{"compound": "half-Heusler BiPdY", "method": "DFT (PBEsol)", "V/N [Å³/atom]": 24}
{"compound": "AlB2-type CrB2", "system": "external pressure of 4 GPa", "method": "AM05", "density of states N(E) averaged over approximately EF ± 0.2 eV [states/eV per atom]": 0.764, "mean carrier speed at the Fermi energy [10⁵ m/s]": 3.019, "spin polarization P close to the Fermi level [%]": 24.43, "highest spin magnetic moment among all atomic sites [Bohr magnetons]": 0.188, "experimental value": "CrB2 (hexagonal C32 (AlB2-type), P6/mmm) at ambient pressure: ordered moment = 0.5 μB (single crystal, for Cr, neutron scattering)"}
{"compound": "SnS2", "system": "two-dimensional (2D) nanosheet, biaxial strain ε∥ = +0.75%", "method": "PW91", "lowest zone-center optical phonon frequency (negative if imaginary) [1/cm]": 190.2}
{"compound": "γ-InSe", "method": "DFT (LDA)", "remark": "without LO-TO splitting", "highest phonon wavenumber at q = 0 (without LO–TO splitting) [1/cm]": 230, "experimental value": "highest zone-centre phonon = 227 cm⁻¹ (gamma (layered), Raman)"}